First-principles data

Formula & Symmetry & System & Functional & Theoretical band gap [eV] & observed \\
\hline
HfLuO$_{6}$Ta & P$\bar{6}$ & - & HSE06 & 3.97 & - \\
Cs2Al2As2O7 & P-3m1 & - & HSE06 & 5.32 & - \\
rhenium nitride tetrachloride & I4 & - & DD-r2SCANH with spin-orbit coupling & 2.28 & - \\
Cl$_{4}$O$_{3}$U$_{2}$ & C2/m & - & r2SCAN+rVV10 & 1.35 & - \\
NaPZn & P4/nmm & - & HSEsol & 1.67 & - \\
Cu$_{2}$GeMgSe$_{4}$ & I$\bar{4}$ & - & HSE06 & 1.30 & - \\
Na$_{2}$NbO$_{6}$Ru & P2$_{1}$/c & - & r2SCAN+rVV10 & 0.40 & - \\
tungsten triselenide & Ama2 & - & HSE06 & 1.06 & - \\
lithium orthothiogermanate & P4$_{2}$/nmc & - & HSE06 & 4.33 & Li4GeS4 (orthorhombic, Pnma): band gap 4.13 eV \\
Cs3PO3S & P21/m & - & r²SCAN & 3.59 & - \\
F$_{8}$GePb & R$\bar{3}$ & - & HSE06 & 4.21 & - \\
lanthanum yttrium sulfide & Pnma & - & r2SCANh & 1.72 & LaYS3 (P21/m): band gap 2.0 eV (at an unstated temperature) \\
common salt & - & start: r²SCAN & GW (G0W0@r2SCAN) & 8.71 & band gap 8.5 eV (rock-salt, approximate) \\
CuKS$_{3}$Th & Cmcm & - & HSEsol & 2.95 & optical gap 2.95 eV (at an unstated temperature, by optical spectroscopy) \\
BiCs$_{2}$I$_{6}$Na & I4/m & - & r²SCAN & 2.85 & - \\
BaLi$_{2}$Se$_{4}$Sn & I$\bar{4}$2m & - & HSE06 & 2.62 & band gap 2.18 eV (powder) \\
I$_{3}$La$_{3}$Ru & P$\bar{3}$1m & - & r2SCAN+rVV10 & 0.00 & - \\
CuFeI$_{4}$ & I222 & - & r2SCAN+rVV10 & 1.01 & - \\
TlV2Se2F & P4/mmm & - & r²SCAN & 1.34 & - \\
Zn$_{4}$Si$_{2}$O$_{7}$(OH)$_{2}$·H$_{2}$O & Imm2 & - & DD-r2SCANH with spin-orbit coupling & 7.53 & - \\
CuLiSe$_{3}$Th & Cmcm & - & HSE06 & 2.19 & - \\
Br$_{6}$CaY$_{2}$ & C2/m & - & HSE06 & 1.05 & - \\
Br$_{6}$CaTl$_{4}$ & P4/mnc & - & r2SCAN+rVV10 & 2.69 & - \\
AlOCl & Pmmn & start: r²SCAN & GW (G0W0@r2SCAN) & 9.17 & - \\
Bi2IrI3 & C2/m & - & HSE06 & 0.47 & - \\
Rb2AgAuBr6 & I4/mmm & start: r²SCAN & GW (G0W0@r2SCAN) & 0.56 & - \\
CrMn$_{2}$Te$_{4}$V & C2/c & - & r²SCAN & 0.00 & - \\
Y4Te3S4 & C2/m & - & HSEsol & 2.06 & - \\
GeMnNi$_{6}$Te & Amm2 & - & HSE06 & 0.00 & - \\
BrCuHgS & Pmma & - & HSE06+D3 & 2.04 & - \\
ClCuTe$_{2}$ & P2$_{1}$/c & - & HSE06 & 1.19 & optical gap 1.2 eV (single crystal, 298 K, spectral reflectance) \\
C$_{2}$Cl$_{5}$N & P3m1 & - & r2SCAN+D4 & 4.36 & - \\